Computed values

RhSr2O2S2 (space group I4/mmm) was studied in MACE-MPA-0 (machine-learned potential), where its wavenumber of the lowest-lying optical phonon at the Brillouin zone centre (negative if imaginary) equals -84.09 cm⁻¹. Ce4AuCdCu2 (space group Pmmm) was studied in SevenNet-0 (machine-learned potential), where its formation enthalpy equals -0.22 eV atom⁻¹. MgIn2Se4 (space group Fd-3m) was studied in PBE0@PBE, where its calculated minimum direct energy gap equals 2.423 eV. Zn3Mg2Se5 (space group R3m) was studied in DFT-PBEsol, where its hole effective mass mh* harmonically averaged over directions equals 0.337 m₀. Within PBE+D3(BJ), monoclinic InSe (space group C2/m) (+2.25% biaxial strain in the (010) plane, other dimensions held) (remark: without LO-TO splitting) is found to have a highest Γ-point phonon frequency of 198 cm⁻¹. When unstrained InSe (gamma (layered), R3m) is measured, the highest zone-centre phonon is 227 cm⁻¹ (Raman). Within DFT-PBE, PtCu (space group P4/mmm) (under 1.5 GPa pressure) (remark: doubtful) is found to have a DOS near EF (about ±0.2 eV) of 0.889 states/eV per atom. Within WC, Cs2PtI6 (space group Fm-3m) (+1.2% biaxial strain in the (001) plane) is found to have a calculated energy band gap of 0.49 eV. In experiments on unstrained Cs2PtI6 (Fm-3m), the optical gap is 1.3 eV (powder, UV-vis-NIR with integrating sphere). NbMoW2S4Se4 (space group P-6m2) was studied in r²SCAN+rVV10, where its volume per atom equals 19.7 Å3/atom. ZrHf3O8 (space group P-42m) was studied in DFT-PBEsol, where its calculated minimum direct energy gap equals 4.448 eV. niobium (under 6 GPa pressure) was studied in EAM (force field), where its volume per atom equals 17.5 Å3/atom. Experiment gives Nb (Im-3m) at ambient pressure a volume of 17.98 Å³/atom (diffraction). Within DFT-r2SCAN, AlLaS3 (space group I-4m2) (remark: doubtful) is found to have a hole effective mass mh* harmonically averaged over directions of 1.361 m₀. Within SevenNet-0 (machine-learned potential), SnAuAg2 (space group Fm-3m) is found to have a C11 of 55.85 GPa, a C12 of 82.56 GPa and a C44 of 16.80 GPa.